Formula & Symmetry & measured & Functional & V/N [Å3/atom] \\
\hline
Mg$_{2}$Rh$_{5}$CuSi$_{2}$ & P4/mbm & - & DFT (r2SCAN) & 14.3 \\
Na$_{6}$ICl$_{5}$ & C2/m & - & r²SCAN+rVV10 & 23.5 \\
Y$_{2}$ScRuGa$_{3}$Ge$_{2}$ & Amm2 & - & DFT (r2SCAN) & 18.9 \\
CoRh$_{12}$Pt$_{3}$ & P4/mmm & - & DFT (r2SCAN) & 13.9 \\
Na$_{2}$PbP$_{2}$O$_{7}$ & P-1 & volume = 13.46 Å³/atom (diffraction) & DFT (r2SCAN) & 13.2 \\
RhIr$_{2}$Pt & Pmm2 & - & DFT (r2SCAN) & 14.3 \\
Mn$_{2}$AuBr$_{8}$ & C2/m & - & r²SCAN+U+rVV10 & 30.0 \\
Mn$_{2}$FeRu & F-43m & - & DFT (r2SCAN) & 13.6 \\
EuRuTeO$_{6}$ & P-31c & - & DFT (r2SCAN) & 13.5 \\
Ba2PtO4 & I4/mmm & - & DFT (r2SCAN) & 15.7 \\
Sc$_{2}$PdAu & Fm-3m & - & DFT (r2SCAN) & 18.6 \\
Sc$_{2}$Cu$_{3}$Al$_{5}$ & Cmc2$_{1}$ & - & DFT (r2SCAN) & 15.8 \\
ZrGa$_{2}$ & Imma & ZrGa2 (Cmmm): volume = 17.69 Å³/atom (diffraction) & DFT (r2SCAN) & 17.4 \\
NaCu$_{2}$TaSe$_{4}$ & P-42m & - & r²SCAN+rVV10 & 27.8 \\
ScCo3Si2 & C2/m & - & DFT (r2SCAN) & 12.8 \\
Ca$_{7}$MgZn$_{2}$ & I4/mmm & - & DFT (r2SCAN) & 34.2 \\
Ce$_{2}$Mn$_{3}$Cu$_{9}$P$_{7}$ & P-6 & volume = 14.88 Å³/atom (173 K, diffraction) & DFT (r2SCAN) & 14.6 \\
Rb$_{3}$OsH$_{7}$ & P4$_{2}$/mnm & - & DFT (r2SCAN) & 17.2 \\
MgSeF$_{6}$ & P2$_{1}$/c & - & DFT (r2SCAN) & 13.2 \\
Ca$_{4}$Ni$_{4}$Sn$_{3}$ & Cmcm & - & DFT (r2SCAN) & 22.0 \\
La2Co2Cl & P-6m2 & - & DFT (r2SCAN) & 23.8 \\
Sm$_{2}$H$_{4}$S & R-3m & - & DFT (r2SCAN) & 12.9 \\
La$_{2}$FeZnC & P4/mmm & - & DFT (r2SCAN) & 21.6 \\
Ti2VFe3 & P4/mmm & - & DFT (r2SCAN) & 13.3 \\